AlCu₂Ca [R-3m, No. 166], lattice fixed to that of BaCu₂Al | PBEsol | C13 -5.68 GPa | C33 42.39 GPa | C44 4.41 GPa | VRH Poisson's ratio 0.246
Ti₂ZrPb₃O₉ [P4/mmm, No. 123], 1.5 GPa | rSCAN | hole effective mass (harmonic mean over directions) 0.460 m_0
L12 Pt₃Ti | r²SCAN | cell volume per atom 15.1 Å³ per atom [experiment: volume 14.80 Å³/atom (diffraction)]
Ba2UCuO6 [I4/mmm] | HSE06 | theoretical E_gap 3.11 eV
CuFeSbAsS₆ [R3, No. 146] | PBEsol+SOC | electronic DOS in a window of about ±0.2 eV centered on the Fermi energy 0.509 states/eV per atom | maximum atom-resolved spin moment 0.310 Bohr magnetons | maximum magnitude of the site-projected orbital moment 0.011 Bohr magnetons
Hf2CoNiSi2Ge2 [P1], P1 order with 50% unlike pairs | PBEsol | cell volume per atom 14.3 Å³ per atom
Al₂Rh₅U [I4/mmm, No. 139] | MACE-MPA-0 (machine-learned potential) | bulk elastic modulus 205 GPa
Sn₅Co₄Fe [P4/mmm, No. 123] | r²SCAN | cell volume per atom 15.4 Å³ per atom